Q: What does MACE-MPA-0 (machine-learned potential) give for NaKSeS (space group P3m1)?
A: The lowest optical phonon at the zone centre (negative if imaginary) is 81.00 cm⁻¹.

Task: estimate the GAM result for BaOsAsO6 (space group P312) (remark: not the ground state).
Answer: volume 14.9 Å³/atom

Task: estimate the PBEsol+DMFT result for Li₅CuO₄ (space group C2/m) (biaxially strained by -1.5% in the (100) plane).
Answer: largest lasting moment of a d shell in the paramagnet 0.002 μB and largest instantaneous moment of a d shell 0.816 μB

Task: estimate the PET-OMat-S (machine-learned potential) result for Sc₂AlSiGe (space group Imm2).
Answer: volume 18.3 Å³/atom

Task: estimate the revPBE0 result for phosphorus (P) (space group Amm2) (biaxially strained by +1% in the (001) plane).
Answer: calculated smallest direct gap 2.582 eV
Measurements on unstrained P (black phosphorus (orthorhombic), Cmce) find a band gap of 0.33 eV (4.4 K, scanning tunneling spectroscopy).

Task: estimate the r2SCAN result for Na₃UO₄ (space group I4/mmm).
Answer: formation energy -2.64 eV/atom
As measured, Na3UO4 (phase not stated) has a formation enthalpy of -2025.1 kJ/mol (298 K).

Task: estimate the HSE06 result for Cs2ZnH4 (space group I4/mmm).
Answer: calculated band gap 2.51 eV

Task: estimate the SevenNet-l3i5 (machine-learned potential) result for MnFeInGa (space group Pmmm) (-3% equibiaxial strain in (010), other strain components zero) (remark: doubtful: it relaxed to a cell whose proportions differ from the given one's by over 8%).
Answer: lowest optical phonon at the zone centre (negative if imaginary) 100.5 cm⁻¹

Task: estimate the WC result for Au₃Cu (space group Cmmm).
Answer: density of states within about 0.2 eV of the Fermi level 0.303 states/eV per atom and mean Fermi velocity 10.60 10⁵ m/s

Task: estimate the HSE06 result for TaW₃Mo₄ (space group Pmmm) (biaxially strained by -0.75% in the (100) plane).
Answer: volume 15.7 Å³/atom

Task: estimate the PBEsol result for MgCuP (space group F4̄3m) (remark: without LO-TO splitting).
Answer: highest zone-center phonon frequency 336 cm-1

Task: estimate the HSE06 result for TaSnSe₂ (space group P6̄m2).
Answer: bulk modulus 66 GPa

Task: estimate the HSE06 result for Mg2Zn3STe4 (space group R3m).
Answer: calculated smallest direct gap 1.614 eV

Task: estimate the r2SCAN result for CrNi₂Ag (space group P4/mmm).
Answer: lowest optical phonon at the zone centre (negative if imaginary) 100.5 cm⁻¹

Q: What does PBEsol give for HfLiZn (space group P6̄m2) (at the lattice parameters of HfCuZn)?
A: The calculated band gap is 0.00 eV.

Task: estimate the vdW-DF2 result for Mg₂Cd₃SSe₄ (space group Imm2).
Answer: hole mass (harmonic mean over directions) 0.747 m_e